First-principles data

MoCrO5S (Pm); PBE+D3(BJ); ΔH<sub>f</sub> -1.51 eV per atom
orthorhombic Fe<sub>3</sub>Ni<sub>2</sub> (Immm), (001) facet, thickness t = 6.7 Å; PBE; average nearest-neighbor distance ⟨d<sub>NN</sub>⟩ 2.440 Å; extent of the slab's atomic coordinates along the surface normal 5.202 Å; shortest interatomic distance 2.417 Å
hexagonal AgCl (P6<sub>3</sub>mc); PBEsol; average volume per atom 25.4 Å³ per atom [measured: AgCl (Fm-3m): volume = 21.33 Å³/atom (diffraction)]
TiPt8 (I4/mmm); PBE; N(E) within ~0.4 eV of E<sub>F</sub> 0.867 states/eV per atom
orthorhombic FeNiB<sub>2</sub> (Amm2), (010) facet, thickness t = 8.6 Å; PBEsol; N(E) within ~0.2 eV of E<sub>F</sub> 0.567 states/eV per atom; spin polarization near the Fermi level -23.17 %; max. atomic spin moment m<sub>s</sub> 1.866 μB
orthorhombic SiC (Pmma), (100) facet, thickness t = 9.0 Å; PBEsol+D3; computed minimum direct energy gap 0.184 eV [measured: bulk SiC (3C, F-43m): smallest direct gap = 6.0 eV (298 K)]
tetragonal NbSiAs (P4/nmm), (100) facet, thickness t = 8.7 Å; PBE (remark: doubtful: it includes the strain energy of another functional's geometry); surface energy γ 1.82 J/m²
HgMg3S2Se2 (P3m1), (11-20) surface, 8.3 Å film; r2SCAN; electron affinity 3.83 eV